At the optB86b-vdW level, AsSb2Se4 (R-3m) (using the AsSb2Te4 cell parameters) (remark: doubtful: a control may not isolate what it is meant to, or may not be quite as described) shows a DOS near E_F (about ±0.2 eV) of 0.345 states/eV per atom. At the r2SCAN meta-GGA level, orthorhombic CaO3Zr (Pnma) ((010) plane strained biaxially by +2.4%) shows a volume per atom of 13.4 Å³/atom. Experiment gives unstrained CaO3Zr (Pnma) a volume of 12.87 Å³/atom (diffraction). According to DFT (PBEsol), Au2Ba4BiP (Pmmm) has a bulk modulus K of 39 GPa. According to PET-OMat-S (machine-learned potential), ferroelectric perovskite CdO3Ti (Pna2_1) ((010) plane strained biaxially by -2.25%) has a strain energy E_s of 8.928 meV atom⁻¹ and an average in-plane stress (tensile positive) of -5.795 GPa. At the rev-vdW-DF2 level, Br2H6SSe (R3m) ((0001) plane strained biaxially by +1%) shows a computed minimum direct energy gap of 4.116 eV. According to DFT (PBEsol), Al7As6P (R3m) ((0001) plane strained biaxially by +2%) has a harmonic mean of the directional hole effective masses of 0.244 m_0, a strain energy E_s of 8.696 meV atom⁻¹ and an average in-plane stress (tensile positive) of 3.045 GPa. According to r2SCAN meta-GGA, AuLa (P6_3/mmc) (using the LaPt cell parameters) has a DOS near E_F (about ±0.2 eV) of 1.206 states/eV per atom and a ⟨v_F⟩ of 3.145 10⁵ m/s. At the HSE06+D3 level, C5FeO5 (C2/c) ((001) plane strained biaxially by +1%) shows a computed minimum direct energy gap of 4.941 eV, a strain energy E_s of 0.099 meV atom⁻¹ and an average in-plane stress (tensile positive) of 0.153 GPa. According to HSE06+D3(BJ), C28H16N2 (C2/c) (under an applied pressure of 1.5 GPa) has a computed band-gap energy of 2.08 eV. According to r2SCAN meta-GGA, MnN (I4/mmm) has a volume per atom of 9.2 Å³/atom. According to GFN1-xTB (tight binding), anatase (O2Ti) (shear strain of +2.25% between the [001] and [100] directions) (remark: doubtful) has an electron band mass of 1.09 m_0. When unstrained O2Ti (anatase, I41/amd) is measured, the electron mass is 1 m_e (smallest effective mass, slightly oxygen-deficient). At the DFT (PBEsol) level, Cu3Ga5Ru (I-4m2) (under an applied pressure of 5 GPa) (remark: doubtful) shows a DOS near E_F (about ±0.2 eV) of 0.422 states/eV per atom.